Calculated properties

Calculations on monoclinic Au₅Ir₂Ba₁₂ (space group C2/m, No. 12) with r2SCAN yield a field gradient Vzz (Ir) of 5.78 ×10²¹ V/m², a field gradient's asymmetry (Ir) of 0.84, a quadrupole coupling size (Ir) of 114 MHz and a highest NQR line (Ir) of 63.4 MHz.
Calculations on the 193Ir Mössbauer parameters of orthorhombic Ir₂Rh₃Y₂B₄ (space group Fmmm, No. 69) with r2SCAN yield a quadrupole splitting (Ir) of -2.01 mm/s, a field gradient Vzz (Ir) of -11.6 ×10²¹ V/m² and a field gradient's asymmetry (Ir) of 0.87.
Calculations on NbN on AlGaN2(10-10) with r2SCAN yield an interface energy of 0.86 J/m².
Calculations on triclinic RuCoCa₂O₆ (space group P1̄, No. 2) with r2SCAN+U yield a gap slope with pressure of 5.1 meV/GPa, a calculated gap slope with log volume of -0.86 eV, a calculated least direct gap slope with log volume of -0.66 eV, a log moment slope with log volume of 0.24 and a hydrostatic bulk modulus of 168 GPa.
Calculations on BaCu2GeS4 (space group P3121) with GW (G₀W₀@r2SCAN) yield a calculated band gap of 2.41 eV. In the lab, it shows a band gap of 2.47 eV (powder).
Calculations on the Cl_O defect in orthorhombic Bi₂Ba₂O₇ (space group Imma, No. 74) (4e site (0, 0.25, 0.85), in equilibrium with the decomposition products of the host) with r2SCAN with HSE06 band edges (remark: further charges may be stable) yield a formation energy with Fermi level at valence band top (charge +1) of 0.06 eV and a formation energy with Fermi level at valence band top (charge 0) of 1.48 eV.
With HSE06 + SOC, we obtain for holes in Ca2MgBi2 (space group Cmc21) a Seebeck coefficient at 900 K (doping 1e+18 per cm³) of 0 μV/K.
With HSE06 + SOC, we obtain for tr3-CaSi₂ a undoped Seebeck coefficient (a, 300 K) of -51 μV/K, a undoped Seebeck coefficient (a, 600 K) of -89 μV/K, a undoped Seebeck coefficient (a, 900 K) of -109 μV/K, a undoped Seebeck coefficient (c, 300 K) of -7 μV/K, a undoped Seebeck coefficient (c, 600 K) of -10 μV/K and a undoped Seebeck coefficient (c, 900 K) of -8 μV/K.
With r2SCAN with HSE06 band edges, we obtain for Zn on Na's site in NaAgZnF4 (space group Imma) (in the growth that favours it most) (remark: further charges may be stable) a formation energy with Fermi level at valence band top (charge +1) of -1.12 eV.
Calculations on tetragonal Ga₄PtPd₃Ba₂ (space group P4̄m2, No. 115) with r2SCAN yield a field gradient Vzz (Pt) of 17.5 ×10²¹ V/m² and a field gradient's asymmetry (Pt) of 0.00.
With r2SCAN, we obtain for rhombohedral IrRuLa₆ (space group R3̄, No. 148) a field gradient Vzz (Ir) of 0.64 ×10²¹ V/m², a field gradient's asymmetry (Ir) of 0.00, a quadrupole coupling size (Ir) of 12.7 MHz and a highest NQR line (Ir) of 6.33 MHz.
Calculations on monoclinic Pt₈NiW₂ (space group C2/m, No. 12) with r2SCAN + SOC yield an orbital moments (spins along [0.35 0 1], Ni) of 0.026 μB and an orbital moments (spins along b, Ni) of 0.036 μB.
Calculations on monoclinic Cr₃RbO₈ (space group C2/m, No. 12) (300 K) with r2SCAN+U yield a lattice thermal conductivity of 1.6 W/(m K), an isotopically pure lattice thermal conductivity of 1.7 W/(m K), a lattice thermal conductivity in 100 nm grains of 1.5 W/(m K), a lattice thermal diffusivity of 0.86 mm²/s and a heat capacity weighted anharmonic linewidth percent of frequency of 2.8.
With r2SCAN+rVV10 with HSE06 band edges, we obtain for the BiClTe/GeBi₂Te₄ vdW heterojunction an electron barrier from the lower sheet into the upper of 0.233 eV.
Calculations on valence-band holes in monoclinic InYLa₂O₆ (space group P2₁/c, No. 14) with r2SCAN + SOC yield a highest power factor over relaxation time (300 K) of 19 ×10¹⁰ W/(m K² s), a highest power factor over relaxation time (600 K) of 29 ×10¹⁰ W/(m K² s) and a highest power factor over relaxation time (900 K) of 31 ×10¹⁰ W/(m K² s).
Calculations on rhombohedral IrCsCl₆ (space group R3̄m, No. 166) with r2SCAN yield a spin wave stiffness of 337 meV Å² and an exchange stiffness of 1.2 pJ/m.
With r2SCAN, we obtain for the 197Au Mössbauer parameters of orthorhombic In₄Au₂Mg₅ (space group Pbam, No. 55) a quadrupole splitting (Au) of -1.25 mm/s, a field gradient Vzz (Au) of -10.4 ×10²¹ V/m² and a field gradient's asymmetry (Au) of 0.94.
With DD-RSH-CAM, we obtain for the Se_As defect in monoclinic GeSi₂As₃ (space group C2/m, No. 12) (lattice site 4i, frac. coords [0.04, 0, 0.33]) a transition level above valence band (+1/0) of 1.18 eV, a transition level below conduction band (+1/0) of 0.11 eV, a transition level above valence band (0/-1) of 1.23 eV and a transition level below conduction band (0/-1) of 0.06 eV.
With HSE06 + SOC, we obtain for valence-band holes in CaSO₄·2H₂O gypsum (remark: The holes are so heavy that they may hop rather than move in bands, which the calculation assumes) a Seebeck coefficient at 300 K (doping 1e+18 per cm³) of 814 μV/K, a Seebeck coefficient at 300 K (doping 1e+19 per cm³) of 616 μV/K, a Seebeck coefficient at 300 K (doping 1e+20 per cm³) of 417 μV/K and a Seebeck coefficient at 300 K (doping 1e+21 per cm³) of 219 μV/K.
Calculations on the 197Au Mössbauer parameters of orthorhombic AlAuTe₂ (space group Ibam, No. 72) with r2SCAN+rVV10 yield a quadrupole splitting (Au) of -4.35 mm/s, a field gradient Vzz (Au) of -40.9 ×10²¹ V/m² and a field gradient's asymmetry (Au) of 0.10.
Calculations on tetragonal Co₂La₅Te (space group I4/mcm, No. 140) with r2SCAN yield a mean spins by Hirshfeld partitioning (Co) of 0.68 μB.
With r2SCAN with HSE06 band edges, we obtain for the Cl_O defect in orthorhombic Sn₂ZnO₅ (space group Cmcm, No. 63) (4c site at fractional coordinates (0, 0.78, 0.25), growth optimized for forming this defect) a formation energy with Fermi level at valence band top (charge +1) of -1.37 eV and a formation energy with Fermi level at valence band top (charge 0) of 1.35 eV.
Calculations on triclinic RbAuS₂O₈ (space group P1̄, No. 2) (300 K) with r2SCAN yield a lattice thermal diffusivity of 0.69 mm²/s and a heat capacity weighted anharmonic linewidth percent of frequency of 2.7.
Calculations on cubic Li (space group Im3̄m, No. 229) with rev-vdW-DF2 yield an elastic constant C33 of 14.7 GPa.